We ran DFT-HSE06 on W$_3$Si$_2$ in P4/mbm, no. 127 and found that its density of states within about 0.2 eV of the Fermi level is 0.347 states/eV per atom.
When ScTi$_3$Ag$_4$ in I4mm, no. 107 is calculated with r²SCAN+SOC, the density of states within about 0.2 eV of the Fermi level is 0.663 states/eV per atom.
We ran DFT (LDA) on Y3PdIn2 in P-3m1 and found that its density of states within about 0.2 eV of the Fermi level is 0.849 states/eV per atom.
When Ta2W2CN3 in P3m1 is calculated with DFT-HSE06, the density of states within about 0.2 eV of the Fermi level is 0.212 states/eV per atom.
We ran HSE12s on 3C-silver and found that its density of states within about 0.2 eV of the Fermi level is 0.234 states/eV per atom and its mean Fermi velocity is 16.18 10⁵ m/s.
When MgCeSn in I4/mmm, no. 139 ((100) biaxial strain, ε = +1%) is calculated with DFT-r2SCAN, the density of states within about 0.2 eV of the Fermi level is 0.493 states/eV per atom, the spin polarisation near the Fermi level is 44.94 %, the largest spin moment on one atom is 1.053 μB, the energy relative to the unstrained cell is 1.729 meV/atom and the mean in-plane stress, positive in tension is 0.982 GPa. In the lab, unstrained MgCeSn (Pnma) shows an ordered moment of 1.45 μB (for Ce, 2 K, neutron powder diffraction).
We ran HSE12s on CaNiCuSi$_2$ in I$\bar{4}$m2, no. 119 and found that its density of states within about 0.2 eV of the Fermi level is 0.356 states/eV per atom, its shear modulus (Hill average) is 54.95 GPa, its Young's modulus (Hill average) is 140.2 GPa, its elastic constant C11 is 186.6 GPa, its elastic constant C12 is 41.80 GPa and its elastic constant C13 is 77.70 GPa.
When SnSi$_2$Ge$_3$ in P3m1, no. 156 ((0001) biaxial strain, ε = -1%) is calculated with AM05, the density of states within about 0.2 eV of the Fermi level is 0.100 states/eV per atom, the energy relative to the unstrained cell is 2.297 meV/atom and the mean in-plane stress, positive in tension is -1.517 GPa.